Calculated properties

crystal & symmetry & method & remark & net magnetic moment μ [μB/atom] & observed \\
\hline
trigonal EuMg$_2$Sb$_2$ & P-3m1 & r2SCAN+rVV10 & the magnetic order is undecided & 0.0 & saturation moment per atom = 1.4 μB (trigonal CaAl2Si2-type, single crystal, in a saturating field, 1.8 K, isothermal magnetization up to 5.5 T) \\